Simulation summary

1. Pb2SeTe (space group R-3m), -1.5% biaxial strain in the (0001) plane: HISS+SOC theoretical E<sub>gap</sub> 0.00 eV [measured: unstrained PbSe0.5Te0.5 (alloy, Fm-3m): band gap 0.3 eV (300 K, optical gap)]
2. CaS2 (space group Immm): DFT-HSE06 theoretical E<sub>gap</sub> 1.28 eV
3. IrN2 (space group P21/c), +0.75% uniaxial strain along [100]: DFT-HSE06 theoretical E<sub>gap</sub> 1.19 eV
4. stannite Cu<sub>2</sub>ZnGeSe<sub>4</sub> (space group No. 121): DFT-r2SCAN (remark: doubtful: the gap is so narrow that the bands may be crossed or inverted) theoretical E<sub>gap</sub> 0.09 eV [measured: Cu2ZnGeSe4 (phase not stated): band gap 1.63 eV (direct)]
5. Mg5 S2 Te3 (space group No. 119), +3.6% [110]/[001] shear strain: DFT (LDA) theoretical E<sub>gap</sub> 2.29 eV
6. Hg3 Pb1 S2 Te2 (space group No. 160): DFT-HSE06 theoretical E<sub>gap</sub> 0.00 eV
7. Nb1 Se4 Tl3 (space group No. 217): DFT-r2SCAN theoretical E<sub>gap</sub> 2.32 eV
8. rhombohedral KNbO<sub>3</sub> (space group No. 160): DFT-PBEsol theoretical E<sub>gap</sub> 2.13 eV